DFT results

crystal	symmetry	case	theory	remark	result	experiment
KCa2Y2ZrSb2Te2Cl	P4/nmm	-	LDA	-	ΔEf -1.45 eV atom⁻¹	-
Mn2Pd5In	Pbam	-	r²SCAN	-	ΔEf -0.53 eV atom⁻¹	-
BaLa2Fe2O7	P4_2/mnm	-	r2SCAN+U	-	compression modulus 146 GPa	-
KYThTiO6	P4/nmm	-	r2SCAN+rVV10	-	ΔEf -3.60 eV atom⁻¹	-
ZrGeO4 (zirconium germanate)	I4_1/amd	-	r²SCAN	-	magnetic moment per atom 0.00 μB/atom	-
Ni38TeO40	Cm	neutral Ni vacancy	r2SCAN+U	-	vacancy-induced change in total magnetic moment 2 Bohr magnetons	-
(10-12) GeSiTe3 surface	P-31m	-	r2SCAN+rVV10	-	surface energy γ 0.29 J/m^2	-
SrMgSbCl	P6_3mc	-	r2SCAN+rVV10	-	magnetic moment per atom 0.00 μB/atom	-
AgS3	C2	-	r2SCAN+rVV10	-	cell volume per atom 21.4 A^3/atom	-
Ba5Nb5O14	P2/m	-	r²SCAN	-	compression modulus 159 GPa	-
Mg7Zn3Ni5O15	P1	-	r2SCANh	-	calculated smallest direct gap 4.45 eV; ρ_calc 5.41 g/cm3; energy above the convex hull of competing phases 22 meV/atom	-
(1 0 0) CoGaGe surface	Pnma	spin-paired calculation	r²SCAN	-	surface energy γ 1.02 J/m^2	-
full-Heusler Ni2TiIn	-	-	r²SCAN	-	ΔEf -0.37 eV atom⁻¹	formation enthalpy = -114 kJ/mol (298 K, direct reaction calorimetry)
KLa4InTe4	P2/m	-	r2SCAN+rVV10	-	modulus of rigidity (G) 21 GPa; E 54 GPa	-
ZrNiAsP	P4/nmm	-	r²SCAN	-	ρ_calc 6.89 g/cm3; energy above the convex hull of competing phases 141 meV/atom; cohesive energy per atom 5.00 eV atom⁻¹; DOS at the Fermi level 0.33 per eV per atom	-
In2O3	Pnma	-	HSE06	-	calculated smallest direct gap 1.74 eV; calculated Eg (with SOC) 1.68 eV	In2O3 (Ia-3): band gap = 2.61 eV; In2O3 (cubic, Ia-3): band gap = 2.8 eV (direct)
HfSnN2	R-3m	-	HSE06	-	calculated smallest direct gap 1.14 eV; calculated Eg (with SOC) 0.08 eV	-
Ca5Pd2Ga	I4/mcm	-	r²SCAN	-	cell volume per atom 27.1 A^3/atom	-
CuAlO2	P63/mmc	(10-10) surface	r²SCAN	-	IP 4.69 eV	-
Zn2Pd2W3MoS16	Cmm2	-	r2SCAN+rVV10	-	compression modulus 17 GPa	-
Na7MgScGe4Se12	P2	-	r²SCAN	-	ΔEf -1.07 eV atom⁻¹	-
(0001) Zn6Al10B surface	R3m	-	RPBE	on the ZnAl3 side of (0001), next to Al and Zn	DFT-RPBE N2 dissociation barrier starting from the gas-phase molecule 1.88 eV; DFT-RPBE energy of side-by-side N2 dissociation products -2.21 eV	-
(01-15) NiAl2TiO6 surface	R3	-	r2SCAN+U	-	surface energy γ 1.58 J/m^2	-
Fe2TaN3	Cmc2_1	-	r²SCAN	-	ΔEf -0.48 eV atom⁻¹	-